At the PET-OMAD-S (machine-learned potential) level, hcp Mg (space group P63/mmc) (+3% biaxial strain in the (10-10) plane) shows a cell volume per atom of 23.4 A^3/atom. When unstrained Mg (P63/mmc) is measured, the volume is 23.24 Å³/atom (diffraction).
At the HSE06@PBE level, InGaB2N4 (space group P3m1) shows a calculated bandgap of 1.73 eV.
At the PET-MAD-S 1.6 (machine-learned potential) level, Sn₃P₄ (space group P6₃/m, hexagonal) shows a G_Hill of 18.16 GPa, a Young's modulus (Voigt–Reuss–Hill average) of 48.34 GPa, a second-order elastic constant C11 of 72.15 GPa, a second-order elastic constant C12 of 39.05 GPa, a second-order elastic constant C13 of 29.97 GPa and a second-order elastic constant C33 of 86.10 GPa.
According to GGA-PBEsol, RbCsO (space group F4̄3m, cubic) (-1.5% biaxial strain parallel to (001)) has a static relative permittivity of 12.1.
At the r2SCAN meta-GGA level, Zn₂Na₂O₃ (space group P2₁/c, monoclinic) (-1.2% biaxial strain parallel to (100)) shows a reciprocal of the direction-averaged inverse hole effective mass of 0.783 m_0.
At the GGA-PBE level, Hg₂STe (space group P4̄m2, tetragonal) (-0.5% biaxial strain parallel to (001)) shows an energy difference ΔE with respect to the unstrained lattice of 0.203 meV per atom and an average in-plane normal stress (+ tensile, − compressive) of -0.197 GPa.
According to RPBE, Ga₂BP₃ (space group Imm2, orthorhombic) (-1.5% biaxial strain parallel to (001)) has a reciprocal of the direction-averaged inverse hole effective mass of 0.252 m_0.
At the GGA-PBE level, Ta3VO8 (space group P2/m) (+1% biaxial strain in the (001) plane) shows a longest Ta bond length in the first coordination shell of 2.141 Å and a strain along the (001) plane normal of -1.224 %.
At the PET-OMat-S+D3(BJ) (machine-learned potential) level, BiSbSe₃ (space group R3m, rhombohedral) shows a cell volume per atom of 27.4 A^3/atom.
According to GGA-PBE, InGdN₂ (space group R3̄m, rhombohedral) (+3% biaxial strain parallel to (0001)) has a cell volume per atom of 14.8 A^3/atom.
At the r2SCAN meta-GGA level, RuTiCN (space group R3m, rhombohedral) shows a ρ_calc of 7.158 g/cm³, a mean nearest-neighbor separation of 2.015 Å, a unit cell dimension a of 3.098 Å, a unit-cell edge length c of 14.64 Å and a mean bond length between the Ru site and its 6 nearest neighbours of 2.202 Å.
According to MACE-MPA-0 (machine-learned potential), HfCoSi4 (space group Amm2) has a lowest optical-branch frequency at the BZ center (negative for an imaginary mode) of -104.5 cm^-1.
According to DFT-LDA, NiZnRb₂Cl₆ (space group P3̄m1, trigonal) has a calculated bandgap of 0.95 eV.
At the GGA-PBEsol level, B1 LiCl (-2% biaxial strain parallel to (001)) shows an electron band mass of 0.47 m_0.
According to GGA-PBE, GaAlN2 (space group Pmn21) (+1.2% uniaxial strain along [100]) has an electron band mass of 0.24 m_0.
According to PBE+D3(BJ), AsTaF8 (space group Cmmm) (at 1.5 GPa) has a calculated bandgap of 2.62 eV.
At the PET-OMAD-S+D3(BJ) (machine-learned potential) level, protoenstatite (MgSiO₃) (+1.2% biaxial strain parallel to (001)) shows an energy difference ΔE with respect to the unstrained lattice of 2.279 meV per atom and an average in-plane normal stress (+ tensile, − compressive) of 2.808 GPa.
According to PBE+D3(BJ), Cd₂Hg₂O₃S (space group P4/mmm, tetragonal) has an electronic DOS in a window of about ±0.2 eV centered on the Fermi energy of 0.136 states/eV per atom.
According to PET-OMAD-S (machine-learned potential), CuAu-ordered GaInP₂ (space group P4̄m2, tetragonal) (remark: without LO-TO splitting) has a top zone-centre optical mode of 330 cm^-1. In experiments on GaInP2 (alloy, F-43m), the highest zone-centre phonon is 372 cm⁻¹ (infrared transmission).
According to PET-OMat-S (machine-learned potential), W2Co2CuAl3 (space group Pmmm) (-0.75% biaxial strain in the (100) plane) (remark: doubtful: it relaxed to a cell whose proportions differ from the given one's by over 8%) has a cell volume per atom of 13.5 A^3/atom.
According to GGA-PBE, Pt₅CoFe₂ (space group P4/mmm, tetragonal) (remark: doubtful: it includes the strain energy of another functional's geometry) has a ΔE_f of -0.16 eV per atom.
At the PBE+D3(BJ) level, gamma-In₂S₃ (space group P3̄m1, trigonal) (-1% biaxial strain parallel to (0001)) shows a unit cell dimension a of 3.770 Å, a unit-cell edge length c of 9.026 Å, a ρ_calc of 4.871 g/cm³, a mean nearest-neighbor separation of 2.572 Å, a d_min(S–first shell) of 2.511 Å and a longest S bond length in the first coordination shell of 2.816 Å. In the lab, unstrained In2S3 (γ, P-3m1) shows a = 3.8, c = 9.04 Å (high-temperature modification). In the lab, unstrained In2S3 (γ, layered, P-3m1) shows a density of 4.75 g/cm³ (stabilised with As).
At the PBE+U level, In₂V₃O₈ (space group P4bm, tetragonal) shows a highest spin magnetic moment among all atomic sites of 1.030 μB.
According to GGA-PBEsol, SrSi₂ (space group P3̄m1, trigonal) has a second-order elastic constant C13 of 33.86 GPa, a second-order elastic constant C33 of 68.81 GPa, a second-order elastic constant C44 of 46.40 GPa, a Poisson's ratio (Hill) of 0.253, a polycrystalline longitudinal sound velocity of 5.513 km/s and a polycrystalline transverse sound velocity of 3.171 km/s.